First-principles data

BP [P42/mnm] by r2SCAN → second-order elastic constant C44 145.7 GPa, Hill-averaged Poisson ratio 0.167, estimated Vickers hardness (empirical correlation) 20.17 GPa, polycrystalline P-wave velocity 10.88 km/s, v_t (polycrystal) 6.875 km/s, Debye temperature derived from elastic moduli 976.3 K [experiment: BP (F-43m): Poisson's ratio 0.19, Knoop hardness 3200 kgf/mm² (100 g load), Debye temperature 985 K]
LaAlGeO5 [C2/c] by HISS → calculated widest band gap in the vicinity of the Fermi level 6.572 eV, calculated occupied-unoccupied gap 6.572 eV
Ga6Al2N5P3 [Pm], Ge substitutional on P (site 1 of 3), 1 in 6 by HSE06 (remark: doubtful: the cell isn't fully relaxed) → calculated occupied-unoccupied gap 0.000 eV
ordered Si0.5Ge0.125Sn0.375 [Pmm2], Ga substitutional on Si (site 3 of 3), 1 in 16 by HISS → density of states within about 0.4 eV of the Fermi energy 0.151 states/eV per atom
Fe4Rh5Cu [P4/mmm], (101) surface, 11.7 Å film by r2SCAN+rVV10 → density of states within about 0.2 eV of the Fermi energy 0.440 states/eV per atom, electron spin polarization in an energy window around E_F -46.97 %, largest local spin magnetic moment μ_spin 3.520 Bohr magnetons
UAuCu4 [F-43m] by LDA (remark: not the ground state) → density of states within about 0.4 eV of the Fermi energy 1.505 states/eV per atom, electron spin polarization in an energy window around E_F 65.30 %, largest local spin magnetic moment μ_spin 1.145 Bohr magnetons
B2PSb (11-20) surface [R3m], 10.4 Å film by vdW-DF-cx (remark: doubtful: it includes the strain energy of another functional's geometry) → surface energy 1.37 J/m^2
YCuS2 [P21/c], Zr substituting for Y, 1 in 8 by TPSSh → calculated widest band gap in the vicinity of the Fermi level 1.248 eV, calculated occupied-unoccupied gap 0.486 eV, net spin magnetic moment per cell 0.989 Bohr magnetons, largest local spin magnetic moment μ_spin 0.497 Bohr magnetons
TiO2-II, K substitutional on Ti, 1 in 8 by HSE06 → average distance from the impurity site to the 6 nearest atoms 2.545 Å, change in average atomic volume 15.03 %
Nb5Si3 [Fmmm], Mg substituting for Nb (11-fold site), 1 in 20 by PET-OMat-S (machine-learned potential) → energy of substitution 1.57 eV
PtAu2Zn [P4mm], Ni substituting for Zn, 1 in 8 by PET-OMat-S (machine-learned potential) → energy of substitution 0.74 eV
W7Mo [R-3m] by HSE06 → density of states within about 0.4 eV of the Fermi energy 0.337 states/eV per atom
HfPt6Ga [P4/mmm] by HISS → density of states within about 0.4 eV of the Fermi energy 0.376 states/eV per atom
Ca2Zn3In [Cm], Hg substitutional on In, 1 in 4 by r2SCAN+SOC → density of states within about 0.4 eV of the Fermi energy 0.458 states/eV per atom
YFeGe [I4/mmm], Pb substitutional on Ge, 1 in 10 by PBEsol → density of states within about 0.4 eV of the Fermi energy 0.702 states/eV per atom, electron spin polarization in an energy window around E_F -16.60 %, net spin magnetic moment per cell 2.315 Bohr magnetons, largest local spin magnetic moment μ_spin 0.389 Bohr magnetons
Au3Ag9Sn4 [P3m1] by HSE06 → formation energy 0.07 eV atom⁻¹
MgHf2Pt4Zn [R-3m] by HSE06 (remark: doubtful: it includes the strain energy of another functional's geometry) → formation energy -1.05 eV atom⁻¹
BaGeAs, (11-20) film, about 9 Å thick, with P for the outermost As by LDA+SOC → density of states within about 0.2 eV of the Fermi energy 0.346 states/eV per atom
VN [I41md] by r2SCAN (remark: doubtful: the gap is so narrow that the bands may be crossed or inverted) → calculated band gap 0.10 eV [experiment: VN (NaCl type, Fm-3m): band gap 0 eV (a metal, no gap)]
Li2RhGa [F-43m] by r2SCAN → unit-cell parameter a 5.940 Å, theoretical density 5.912 g/cm³, average nearest-neighbor distance ⟨d_NN⟩ 2.572 Å, mean bond length at the Ga site for 8-fold coordination 2.572 Å [experiment: a = 6.032 Å]
CsIBr2 (10-10) surface [R-3m], 3.7 Å film by r2SCAN (remark: doubtful: a label or description may not fit the structure that was computed) → surface energy 0.10 J/m^2
Ta2NbMoCo12 [C2], neutral Ta vacancy, 32-atom cell by PBEsol → mean radial shift ⟨Δr⟩ of the defect's first neighbours (negative if inward) -0.085 Å, maximum host-atom displacement 0.135 Å
Au4Si (110) surface [C2221], 14.0 Å film by LDA (remark: doubtful) → density of states within about 0.2 eV of the Fermi energy 0.165 states/eV per atom
Ga4Al4NP7 [P1], Zn substitutional on Ga (site 1 of 4), 1 in 8 by r2SCAN → energy of substitution 1.11 eV
Al2W5 [R-3m] by r2SCAN+D3(BJ) → volume per atom 15.4 Å³ per atom
BaSr8Ca4 (100) surface [I4/m], 7.4 Å film by r2SCAN → WF 2.63 eV
Zr3Ni4Si3Ge [Imm2] by SG4 → calculated band gap 0.00 eV
beta-SeO2 [Pmc21], Cu substituting for Se (site 1 of 2), 1 in 16 by r2SCAN+D3(BJ) (remark: doubtful: the cell's symmetry or starting geometry may have kept it from a lower structure) → net spin magnetic moment per cell 3 Bohr magnetons, largest local spin magnetic moment μ_spin 1.064 Bohr magnetons
MgAg3, (0001)-oriented film, about 7 Å thick, with Cd for the outermost Ag by HSE06 (remark: doubtful) → WF 4.10 eV
Sr3NBi [P63/mmc], (11-20) surface, 7.2 Å film by HSE06 (remark: doubtful: it includes the strain energy of another functional's geometry) → surface energy 0.65 J/m^2
VCr2Mn3 [P4/mmm] by r2SCAN+rVV10 → density of states within about 0.2 eV of the Fermi energy 1.189 states/eV per atom
SrMgIn3 [I-4m2], (100) surface, 7.0 Å film by WC → WF 3.37 eV